Simulation summary

When NaAsF6 in Fm-3m, no. 225 is calculated with r2SCAN+rVV10, the atomic volume is 15.7 Å³/atom.

When BiAl27Cu9As17Se18 in Pmm2, no. 25 is calculated with r2SCANh, the atomic volume is 22.4 Å³/atom.

We ran r²SCAN on TiScAs2 in P4/mmm, no. 123 (non-spin-polarized) and found that its atomic volume is 18.8 Å³/atom.

When Zn12ThSi5O24 in P1 is calculated with r2SCANh, the atomic volume is 12.8 Å³/atom.

When FeMg3Sc4 in P4/mmm, no. 123 is calculated with r²SCAN, the atomic volume is 21.7 Å³/atom.

We ran r2SCAN+rVV10 on ZrSnO3 in R-3 and found that its atomic volume is 17.2 Å³/atom.

When AlPO4 in P21 is calculated with r²SCAN, the atomic volume is 15.3 Å³/atom. Measurements on AlPO4 (P3121) find a volume of 12.86 Å³/atom (diffraction).

We ran r2SCAN+rVV10 on Mg2HgZnSe4 in I-42m and found that its atomic volume is 25.7 Å³/atom.

When FeLiSi3O8 in P-1, no. 2 is calculated with r2SCAN+U, the atomic volume is 12.3 Å³/atom.

We ran r²SCAN on Ga2Co4FeV in P4/mmm, no. 123 and found that its atomic volume is 11.7 Å³/atom.

We ran r²SCAN on ErNiP in P63/mmc and found that its atomic volume is 16.3 Å³/atom.

When Ti2Al3 in P4/m is calculated with r²SCAN, the atomic volume is 15.9 Å³/atom.

When Li3MgPt2 in Fmmm is calculated with r2SCAN+rVV10, the atomic volume is 13.9 Å³/atom.

We ran r²SCAN on GaInAg2Te4 in I-4, no. 82 and found that its atomic volume is 32.3 Å³/atom.

We ran r²SCAN on Bi3SbS6 in P21/m, no. 11 and found that its atomic volume is 25.9 Å³/atom.

We ran r²SCAN on Ru2CaAs2 in I4/mmm, no. 139 and found that its atomic volume is 18.1 Å³/atom.

When Mg(BF4)F in C2/c is calculated with r2SCAN+rVV10, the atomic volume is 11.2 Å³/atom.

We ran r²SCAN on Ga2Ba3N4 in Pnna, no. 52 and found that its atomic volume is 18.2 Å³/atom. As measured, it has a volume of 18.23 Å³/atom (diffraction).

We ran r2SCAN+rVV10 on chalcopyrite ZnSiSb2 (non-spin-polarized) and found that its atomic volume is 27.1 Å³/atom.

When Ni12Li2P7 in P-6, no. 174 is calculated with r²SCAN, the atomic volume is 11.6 Å³/atom. When it is measured, the volume is 12.07 Å³/atom (diffraction).

We ran HSE06+D3 on Au2GeSe2S in Cmc21 and found that its atomic volume is 22.8 Å³/atom.

We ran HSE on ordered Mg0.5Hg0.5Se in Pmn21, no. 31 and found that its atomic volume is 27.9 Å³/atom.

We ran r²SCAN on Ta2Sc2C3 in R-3m, no. 166 and found that its atomic volume is 13.5 Å³/atom.

We ran r²SCAN on PbGaCa2N in P21/m, no. 11 and found that its atomic volume is 21.9 Å³/atom.